Formula, Symmetry, Case, Method, Remark, Result, observed
chalcopyrite zinc germanium arsenide, -, -, DFT-LDA, -, arithmetic mean of the Voigt and Reuss shear moduli 38.90 GPa; E_VRH 98.37 GPa; C11 105.1 GPa; C12 53.01 GPa; C13 51.78 GPa; C33 103.0 GPa, -
Cs2PoAt6(111), "Fm-3m, No. 225", film 20.7 angstroms in thickness, TASK, -, theoretical VBM–CBM gap 1.93 eV, -
ScGaO3, "R3, No. 146", "neutral interstitial gallium, supercell size: 40 atoms", r2SCAN meta-GGA, -, maximum change in position of a host atom 1.619 Å, -
Sc3ZrN4, "Cmmm, No. 65", "neutral scandium vacancy defect (site 2 of 2), 32-atom cell, μi = μi(pure element)", r2SCAN meta-GGA, -, E_f 5.37 eV, -
Sr2Mg4InGe3, P-4m2, "neutral Ge-on-Mg antisite (site 2 of 3), 30-atom cell", HSE06 hybrid DFT, -, electronic density of states near the Fermi level (within about 0.4 eV) 0.193 states/eV per atom, -
FeNi6Ga, "P4/mmm, No. 123", -, r2SCAN meta-GGA, -, total magnetic moment per atom 0.78 μB per atom, -
Sc8InS4(101), "I4/m, No. 87", film 3.4 angstroms in thickness, HSE06 hybrid DFT, -, theoretical VBM–CBM gap 0.00 eV, -
Ti5Au2Al(100), "I4/mmm, No. 139", film 4.0 angstroms in thickness, DFT (PBEsol), -, theoretical VBM–CBM gap 0.00 eV, -
Ca2Ga2O5, "Ima2, No. 46", "zirconium-for-gallium substitution (4-fold site), 1 of 8 replaced", r2SCAN meta-GGA, -, "length of lattice vector a 14.95 Å; unit cell dimension b 5.569 Å; c-axis length 5.393 Å; ⟨dNN⟩ (dopant site, 4-fold coordination) 1.973 Å; volumetric strain based on volume per atom 3.284 %", -
AuInSn2, "R3m, No. 160", -, rMS-RPBEl, -, electronic density of states near the Fermi level (within about 0.2 eV) 0.400 states/eV per atom; mean Fermi velocity ⟨vF⟩ 9.336 10⁵ m/s, -
CaMg6VO8, "P4/mmm, No. 123", "neutral magnesium vacancy defect (site 2 of 3), supercell size: 32 atoms", r2SCAN meta-GGA, -, total spin magnetic moment of the cell 4 Bohr magnetons; largest local magnetic moment (spin contribution) 1.604 Bohr magnetons, -
Cs2RbMg12As9, "Cmmm, No. 65", -, HSE06 hybrid DFT, -, "E_mix (ref. CsMg4As3 and RbMg4As3, both P4/mmm) 0.622 meV/atom", -
MgYTl, -, "(10-10) film, about 13 Å thick", r2SCAN+rVV10, -, workfunction 3.54 eV, -
MnO2, I4/m, -, HISS, not the ground state, largest local magnetic moment (spin contribution) 2.797 Bohr magnetons, "MnO2 (rutile, P42/mnm): ordered moment 2.34 μB (for Mn, neutron scattering)"
Ba2PdGe(11-20), "R3m, No. 160", film 4.5 angstroms in thickness, DFT (PBEsol), -, workfunction 2.78 eV, -
Re3Ru(100), "Imm2, No. 44", film 6.8 angstroms in thickness, DFT (PBEsol), -, surface energy 3.74 J/m^2, -